DFT results

| Compound | Symmetry | System | lab value | Functional | Remark | Result |
|---|---|---|---|---|---|---|
| Hf5In3 | Cmmm | - | - | HISS | - | calculated band gap 0.00 eV |
| Al4Co3 | I4/mmm | ε_biax = +1.5% in the (001) plane | - | PBEsol | - | lattice constant a 3.036 Å; lattice constant c 18.97 Å; density 5.407 g/cm³; mean distance to the nearest neighbour 2.441 Å; shortest distance from Co to its first shell of neighbours 2.390 Å; longest distance from Co to its first shell of neighbours 3.036 Å |
| K4Na2AsBi | P-6m2 | - | - | WC | - | volume 35.5 Å³ per atom |
| ordered Cd0.2Hg0.8Se0.6S0.2Te0.2 | C2221 | ε_biax = -1% in the (010) plane | - | r2SCAN | - | lattice constant a 6.159 Å; lattice constant b 31.24 Å; lattice constant c 6.159 Å; density 7.348 g/cm³; mean distance to the nearest neighbour 2.633 Å; shortest distance from Te to its first shell of neighbours 2.809 Å |
| AuAgFe4Y6 | I4/mmm | - | - | HSEsol | doubtful: it relaxed to a cell whose proportions differ from the given one's by over 8% | calculated band gap 0.00 eV |
| ordered Ga2BiAs0.75Sb0.25 | P3m1 | - | - | LDA | - | formation energy -0.05 eV per atom |
| Al5N2P2As | I-4m2 | - | - | vdW-DF3-opt1 | - | density of states within about 0.2 eV of the Fermi level 0.067 states/eV per atom |
| ordered Mg0.5Zn0.5O | Pmn21 | - | - | r2SCAN+rVV10 | doubtful: it includes the strain energy of another functional's geometry | energy relative to the Pm order 0.397 meV/atom |
| CrCsSO6 | P312 | - | - | LDA | - | largest spin moment on one atom 0.988 μB |
| Pb2TlKBr6 | R3 | - | - | r2SCAN | - | hole mass (harmonic mean over directions) 0.432 m_e; median energy of the optical transitions 5.851 eV |
| TaTiSTe3 | P3m1 | using the ZrTaSTe3 cell parameters | - | rVV10 | - | density of states within about 0.2 eV of the Fermi level 0.727 states/eV per atom |
| α-strontium aluminate | - | - | band gap 6.5 eV | LDA | - | calculated band gap 4.17 eV |
| Ba4Zn2PNAs2 | Pm | -1.5% biaxial strain in the (001) plane | - | HSE06 | - | calculated band gap 1.08 eV |
| chalcopyrite silver aluminium telluride | - | ε_biax = +3% in the (100) plane | unstrained AgAlTe2 (I-42d): volume 29.31 Å³/atom (diffraction) | PET-MAD-S 1.6+D3(BJ) (machine-learned potential) | - | volume 30.6 Å³ per atom |
| IrCoV2Si2 | P-4m2 | - | - | PBE0 | - | calculated smallest direct gap 2.046 eV |
| Bi2SrS4 | Cmcm | - | - | r2SCAN | - | volume 26.4 Å³ per atom |
| C28H24N2O4Te4 | P-1 | - | - | r2SCAN+rVV10 | - | calculated band gap 1.00 eV |
| RaCd2P2 | P-3m1 | - | - | PET-MAD-S 1.6 (machine-learned potential) | - | lowest optical phonon at the zone centre (negative if imaginary) 53.40 cm⁻¹ |
| CrSnS2 | R-3m | spins parallel | - | WC | - | magnetic moment 0.72 μB per atom |
| CsMg2Cd2As3 | P4mm | - | - | WC | doubtful | electron effective mass 0.17 electron masses |
| PdZr3Si3 | C2/m | - | - | r2SCAN | - | lattice constant a 10.17 Å; lattice constant b 3.905 Å; lattice constant c 12.97 Å; density 6.375 g/cm³; mean distance to the nearest neighbour 2.547 Å; β of the conventional cell 110.1 ° |
| NiPt2Nb | I4/mmm | - | - | HSE06 | - | density of states within about 0.2 eV of the Fermi level 0.332 states/eV per atom; mean Fermi velocity 6.344 10⁵ m/s; shear modulus (Hill average) 119.6 GPa; Young's modulus (Hill average) 312.6 GPa; elastic constant C11 368.5 GPa; elastic constant C12 225.2 GPa |
| Ga3CuBa | I4mm | ε_biax = +1.6% in the (001) plane | - | PET-OMat-S (machine-learned potential) | - | volume 22.4 Å³ per atom |
| RuNi5Cu2 | P-6m2 | - | - | PET-OMat-S (machine-learned potential) | - | volume 11.6 Å³ per atom |
| Pb4Fe3 | C2/m | - | - | r2SCAN | - | formation energy 0.34 eV per atom |
| MoSr2O5 | C2 | - | - | HSE06 | - | volume 17.4 Å³ per atom |
| alpha-nitrogen | Pa-3 | -1.2% uniaxial strain parallel to [110] | - | rev-vdW-DF2 | - | electron effective mass 1.76 electron masses |
| Pd5NiSi3 | I-4m2 | -0.5% uniaxial strain parallel to [100] | - | r2SCAN+rVV10 | - | volume 14.6 Å³ per atom |
| In2ZnAg | R-3m | ε_biax = -2.4% in the (0001) plane | - | PET-OMAD-S (machine-learned potential) | - | energy relative to the unstrained cell 5.757 meV/atom; mean in-plane stress, positive in tension -2.004 GPa |
| NiCe2Ge | P21/m | - | - | PBEsol | - | density of states within about 0.2 eV of the Fermi level 2.091 states/eV per atom |
| YCa3 | Cmmm | at p = 4 GPa | - | WC | - | density of states within about 0.2 eV of the Fermi level 1.595 states/eV per atom; mean Fermi velocity 1.542 10⁵ m/s |
| Cu2LiNa2FrP2 | C2/m | at p = 3 GPa | - | PBEsol | - | longest distance from P to its first shell of neighbours 2.410 Å; change in volume -13.06 % |